Computed values

Q: What does CAM-B3LYP give for rock salt LiH (r²SCAN-relaxed geometry)?
A: The calculated lowest direct bandgap is 7.28 eV.

Q: What does HSE06, corrected for spin-orbit coupling give for cubic double perovskite Ba$_{2}$ZnWO$_{6}$?
A: The calculated lowest direct bandgap is 4.62 eV.

As measured, BiSI (Pnma) has a smallest direct gap of 1.63 eV (room-temperature photoluminescence peak).
Q: What does revPBE give for demicheleite-(I) (BiSI) (No. 62) (remark: it relaxed far from the starting structure)?
A: The calculated lowest direct bandgap is 2.24 eV.

Experimentally, PbCu2O2 (C2/c) has a band gap of 1.7 eV (powder, optical measurement).
Task: estimate the LC-ωPBE result for monoclinic PbCu$_{2}$O$_{2}$ (No. 15) (r²SCAN-relaxed geometry).
Answer: calculated lowest direct bandgap 6.56 eV

Q: What does PBE0 give for monoclinic CsSbSe$_{2}$ (No. 14) (r2SCAN+rVV10 optimized structure)?
A: The calculated lowest direct bandgap is 2.83 eV.

Q: What does PBE0 give for RbFeMo2O8 (P-3m1)?
A: The calculated lowest direct bandgap is 4.70 eV.

In experiments on FeP4 (P21/c), the band gap is 0.32 eV (monoclinic, 300 K, thermal gap, twice the resistivity activation energy, resistivity vs temperature).
Task: estimate the HSE06+D3 result for α-FeP$_{4}$.
Answer: calculated lowest direct bandgap 2.17 eV

When Pb4(BO3)2(SO4) (P21/c) is measured, the band gap is 4.03 eV (monoclinic).
Q: What does LC-ωPBE give for monoclinic Pb$_{4}$(BO$_{3}$)$_{2}$(SO$_{4}$) (No. 14) (r²SCAN-relaxed geometry)?
A: The calculated lowest direct bandgap is 9.33 eV.